LaMnSi2 (space group Cmcm) by PET-OMat-S (machine-learned potential) -> mean atomic volume 18.6 Å3/atom [measured: volume 18.86 Å³/atom (293 K, diffraction)]
VSnS₄ (space group P3m1, #156) by r2SCAN meta-GGA -> calculated VBM–CBM gap 0.00 eV
33R-SiC by HSE06 hybrid DFT -> calculated VBM–CBM gap 2.92 eV [measured: band gap 3.0 eV (33R, 4.2 K)]
Al₃PAs₂ (space group Cmc2₁, #36) by r2SCAN meta-GGA -> mean atomic volume 22.1 Å3/atom
TaRuCoAl (space group P4mm, #99), biaxially strained by +1.5% in the (001) plane, cell otherwise fixed by PET-OMAD-S (machine-learned potential) -> energy difference ΔE with respect to the unstrained lattice 9.571 meV atom⁻¹, half-trace of the in-plane stress tensor (compression negative) 7.230 GPa
ScNbO₄ (space group Cmmm, #65), (010) plane strained biaxially by +2.4% by DFT (PBE) -> length of lattice vector a 6.854 Å, unit-cell edge length b 6.828 Å, lattice parameter c 3.204 Å, calculated density 4.471 g cm⁻³, mean nearest-neighbour (NN) spacing 2.035 Å, d_min(Nb–first shell) 1.992 Å
AuNaTe₄ (space group P2/c, #13) by DFT (PBEsol) (remark: doubtful: the gap is so narrow that the bands may be inverted) -> CBM effective mass 0.27 m_0
Mg3HgS2Se2 (space group Cm), on the lattice of Cd3HgS2Se2 by r2SCAN meta-GGA (remark: doubtful) -> directionally averaged hole effective mass (harmonic mean) 0.788 m_0
KPb₂Br₅ (space group I4/mcm, #140) by r2SCAN meta-GGA -> calculated density 5.502 g cm⁻³, mean nearest-neighbour (NN) spacing 3.028 Å, length of lattice vector a 8.435 Å, lattice parameter c 14.47 Å, mean Pb-site bond distance (CN = 8) 3.199 Å [measured: KPb2Br5 (monoclinic, P21/c): density 5.619 g/cm³]
ordered InSe₀.₅S₀.₅, atomically thin sheet by DFT-LDA (remark: without LO-TO splitting) -> top zone-centre optical mode 283 1/cm
SnI2, sheet by PET-OMat-S (machine-learned potential) -> average in-plane Young's modulus Y2D 14.18 N/m
WTiNb₂O₈ (space group Pm, #6), uniaxial strain ∥ [001]: -0.5% by DFT (PBEsol) -> mean atomic volume 11.2 Å3/atom
SrPbTi₂O₆ (space group P4/mmm, #123) by optB88-vdW (remark: doubtful) -> CBM effective mass 0.62 m_0
Pt₃TeSe₅ (space group P31m, #157), +3% strain along [112̄0], no Poisson relaxation by rev-vdW-DF2 -> DOS within ~0.2 eV of EF 0.295 states/eV per atom, energy difference ΔE with respect to the unstrained lattice 9.308 meV atom⁻¹, uniaxial stress (tension positive) 4.651 GPa
ordered IrGe₀.₂₅Si₀.₇₅ (space group Pm, #6) by MACE-MPA-0 (machine-learned potential) (remark: without LO-TO splitting) -> top zone-centre optical mode 420 1/cm
VMoN₂ (space group P3̄m1, #164), uniaxial strain ∥ [0001]: +2% by r2SCAN meta-GGA -> length of lattice vector a 2.792 Å, lattice parameter c 5.578 Å, calculated density 7.715 g cm⁻³, mean nearest-neighbour (NN) spacing 2.102 Å, d_min(V–first shell) 2.072 Å, longest center-to-vertex distance in the V coordination polyhedron 2.072 Å